DFT (PBEsol) gives orthorhombic PbTi (No. 63) a V/N of 21.4 Å³ per atom.
DFT (PBEsol) gives orthorhombic InRh3Mg2 (No. 65) (-2.25% uniaxial strain along [100]) a V/N of 15.0 Å³ per atom.
r2SCAN+D3(BJ) predicts that Nb3Sn2S5Se5 (P3m1) has a V/N of 22.2 Å³ per atom.
r2SCAN+rVV10 predicts that orthorhombic cobalt monoboride (CoB) (No. 62) has a V/N of 7.5 Å³ per atom. As measured, CoB (Pnma) has a volume of 7.86 Å³/atom (diffraction).
DFT (r2SCAN) gives rhombohedral ordered SnS0.25Se0.25Te0.5 (No. 160) a V/N of 29.5 Å³ per atom.
DFT (PBEsol) predicts that tetragonal Al6IrRuFe4 (No. 139) has a V/N of 12.1 Å³ per atom.
PET-OMAD-S+D3(BJ) (machine-learned potential) predicts that rhombohedral Sb2S2Te (No. 166) (-1.5% biaxial strain in the (0001) plane) has a V/N of 24.3 Å³ per atom.
PET-OMAD-S (machine-learned potential) predicts that tetragonal SnCd3S4 (No. 123) has a V/N of 20.6 Å³ per atom.
DFT (r2SCAN) predicts that orthorhombic Zn2BeO3 (No. 44) has a V/N of 9.9 Å³ per atom.
DFT (LDA) gives monoclinic ordered Sn0.5Ge0.5S0.75Se0.25 (No. 8) (-2% biaxial strain in the (001) plane) a V/N of 21.3 Å³ per atom.
DFT (r2SCAN) predicts that monoclinic GeTiO4 (No. 9) (-2% biaxial strain in the (100) plane) (remark: doubtful) has a V/N of 19.7 Å³ per atom.
hybrid DFT (HSE06) predicts that monoclinic PbSnAu2Ag2O4 (No. 5) has a V/N of 17.8 Å³ per atom.
GFN1-xTB (tight binding) predicts that trigonal Al6PAs4Sb (No. 156) has a V/N of 22.1 Å³ per atom.
MACE-MPA-0 (machine-learned potential) predicts that tetragonal Rh3RuMo2Si2 (No. 107) has a V/N of 13.7 Å³ per atom.
HISS predicts that TaP (I41md) has a V/N of 15.5 Å³ per atom.
DFT (LDA) predicts that hexagonal TiSTe (No. 186) has a V/N of 21.3 Å³ per atom.
DFT (PBEsol) gives tetragonal LiNa2AsSe4 (No. 82) a V/N of 25.0 Å³ per atom.
MACE-MPA-0 (machine-learned potential) predicts that trigonal W3Ta2CN4 (No. 156) has a V/N of 10.4 Å³ per atom.
TM predicts that BaMg3C4N8 (R-3m) has a V/N of 12.8 Å³ per atom.
HISS gives LaMgAg2In2 (P-3m1) a V/N of 24.1 Å³ per atom.
TM predicts that tetragonal Al3BP4 (No. 115) has a V/N of 17.9 Å³ per atom.
DFT (r2SCAN) gives Ni3PdAg (C2/c) a V/N of 12.9 Å³ per atom.
SevenNet-0 (machine-learned potential) gives tetragonal HgAu2GeTe4 (No. 121) a V/N of 32.9 Å³ per atom.
DFT (PBEsol) predicts that hexagonal CoNiP (P-62m) has a V/N of 10.4 Å³ per atom.
PET-OMAD-S (machine-learned potential) predicts that rhombohedral ordered Sc0.5Al0.5N (No. 160) (+3% biaxial strain in the (0001) plane) has a V/N of 12.8 Å³ per atom.
DFT (PBEsol) gives trigonal Nb2TiBaO8 (No. 164) a V/N of 16.7 Å³ per atom.
PET-OMat-S+D3(BJ) (machine-learned potential) predicts that monoclinic ordered GaAlTe2.5Se0.5 (No. 8) has a V/N of 27.5 Å³ per atom.
SCAN predicts that trigonal LiGeP (No. 156) has a V/N of 19.1 Å³ per atom.
BEEF-vdW gives tetragonal Ga3La2Ca (No. 123) a V/N of 26.7 Å³ per atom.
MACE-MPA-0 (machine-learned potential) predicts that cubic OsYNaH6 (No. 216) (at 8 GPa) has a V/N of 8.9 Å³ per atom.
AM05 gives tetragonal ordered Ta0.375Nb0.625 (No. 123) a V/N of 17.5 Å³ per atom.
EAM (force field) gives orthorhombic Al3CuNi2 (No. 65) (at 10 GPa) a V/N of 12.4 Å³ per atom.